First-principles data

compound, space group, system, functional, remark, result, expt.
Hf2Zr5C7 (hafnium zirconium carbide), R-3m, "point defect V(Zr)⁰ (site 3 of 3), 42-atom host supercell, chemical potentials taken from the elemental phases", r2SCAN+SOC, doubtful: it includes the strain energy of another functional's geometry, E_form 9.79 eV, -
SrLaSi3 (strontium lanthanum silicide), Cmcm, "(100) surface, 9.0 Å thick", HSE06, doubtful: it includes the strain energy of another functional's geometry, surface energy σ 1.05 J m⁻², -
AgAlO2, Pna21, "(100) surface, 5.3 Å film", HSE06, -, IP 6.21 eV, -
ordered KNaS0.5Se0.5, P4mm, "point defect V(K)⁰ (13-fold site), 24-site supercell", r2SCAN+D4, -, calculated maximum bandgap in the neighbourhood of the Fermi energy 2.932 eV; calculated HOMO-LUMO energy gap ΔEHL 0.000 eV, -
FrHPo, Amm2, -, mBEEF, doubtful: it includes the strain energy of another functional's geometry, E_form -0.53 eV/atom, -
Ru-Cu-Al compound Ru3CuAl4, Pmmm, "point defect V(Ru)⁰ (14-fold site), 32-site supercell", r2SCAN+SOC, -, electronic DOS in a window of about ±0.4 eV centered on the Fermi energy 0.324 states/eV per atom, -
VCrPd14, P4/mmm, "neutral Pd vacancy (site 2 of 5), 32-atom cell", HSE06, -, electronic DOS in a window of about ±0.4 eV centered on the Fermi energy 0.576 states/eV per atom; electron spin polarization in an energy window around EF 47.19 %; largest local magnetic moment (spin contribution) 3.602 μB, -
Fe-Co-Pt-Ni compound FeCoPt4Ni2, I4/mmm, -, HSE06, doubtful: it includes the strain energy of another functional's geometry, E_form -0.42 eV/atom, -
Ca-Hf-Ir-Ga compound CaHfIrGa, F-43m, -, vdW-DF, doubtful, electron effective mass m* 0.78 m₀, -
Cu2ZnO4 (copper zinc oxide), R3m, "point defect V(O)⁰ (site 2 of 4), 28-site supercell", HISS, -, electronic DOS in a window of about ±0.4 eV centered on the Fermi energy 0.240 states/eV per atom, -
In3Te2 (indium telluride), R-3m, "(11-20) surface, 4.3 Å thick", HSE06, doubtful, CBM depth below vacuum 4.65 eV, -
VMo4Ge3 (vanadium molybdenum germanide), C2/c, "point defect Va(Ge)⁰ (next to 2 Ge and 8 Mo), 32-atom host supercell, chemical potentials taken from the elemental phases", HSE06, doubtful: it includes the strain energy of another functional's geometry, E_form 1.26 eV, -
Pb2SeTe, C2/m, -, HSE06, -, calculated bandgap 0.96 eV, "PbSe0.5Te0.5 (alloy, Fm-3m): band gap = 0.3 eV (300 K, optical gap)"
Ta-Mo compound TaMo7, R-3m, "(10-10) surface, 3.9 Å thick", EAM (force field), -, surface energy σ 2.58 J m⁻², -
Hf2Zr2C3O, R-3m, "point defect V(Hf)⁰, 32-site supercell", HSE06, -, electronic DOS in a window of about ±0.4 eV centered on the Fermi energy 0.135 states/eV per atom, -
Sr2Ta2O7, Cmcm, "H substituting for O (site 4 of 5), 1 in 28", r2SCAN+D3(BJ), -, substitution energy 5.34 eV, -
HfZrAuAg, P4mm, "(110) surface, 12.2 Å film", r2SCAN+SOC, -, calculated bandgap 0.00 eV, -
Th-Au-In compound ThAu2In, -, "slab model of the (110) surface, thickness ≈ 12 Å", BEEF-vdW, -, vacuum work function 4.16 eV, -
PtIn2, Fm-3m, "Co substituting for In, 1 in 16", r²SCAN, -, lattice constant a 6.371 angstrom; average nearest-neighbor distance at the 4-coordinate dopant site 2.698 angstrom; volume change per atom -1.516 %, -
rock-salt SnAs, Fm-3m, -, WC, doubtful: it includes the strain energy of another functional's geometry, E_form -0.10 eV/atom, -
Pd-Au-Sn compound Pd12AuSn3, P4/mmm, "point defect Pt(Pd) (site 2 of 5), substitution level 1/24", r²SCAN, -, substitution energy 0.09 eV, -
Fe6CoGe (iron cobalt germanide), R-3m, "point defect B(i)⁰, 32-atom host supercell, chemical potentials taken from the elemental phases", PBEsol, -, E_form 1.01 eV, -
Ag2ZnSiTe4, I-42m, "point defect Sb(Si), substitution level 1/5", LDA, doubtful: it includes the strain energy of another functional's geometry, substitution energy 0.65 eV, -
Ag-Cu compound Ag4Cu, P4/nmm, "(110) surface, 8.1 Å thick", PBEsol, -, vacuum work function 4.44 eV, -